NaHSO4·H2O (Cc): theory against experiment

Density. Calculations give 2.22 g/cm³ with r2SCAN+rVV10, 2.15 g/cm³ with r²SCAN and 2.01 g/cm³ with GGA-PBE. Measurements give 2.1 g/cm³ (monoclinic).

Formation energy. Calculations give -1.483 eV/atom with r2SCAN+D4, -1.358 eV/atom with GGA-PBE, -1.456 eV/atom with GGA-PBEsol, -1.448 eV/atom with r²SCAN, -1.482 eV/atom with r2SCAN+rVV10 and -1.54 eV/atom with MACE-MPA-0 (machine-learned potential). Experiment gives -339.2 kcal/mol for NaHSO4(H2O), or -1.471 eV/atom (formation enthalpy, 298 K), -1421.7 kJ/mol for NaHSO4(H2O), or -1.4735 eV/atom (formation enthalpy, 298.15 K) and -1421 kJ/mol for NaH3SO5, or -1.473 eV/atom (formation enthalpy, 298.15 K, critically evaluated thermochemical data).

Volume. Calculations give 11.43 Å³/atom with GGA-PBE, 11.51 Å³/atom with MACE-MPA-0 (machine-learned potential), 10.34 Å³/atom with r2SCAN+rVV10, 10.45 Å³/atom with r2SCAN+D4, 10.65 Å³/atom with r²SCAN, 10.77 Å³/atom with GGA-PBEsol and 9.905 Å³/atom with DFT-LDA. Measurements give 10.83 Å³/atom (diffraction).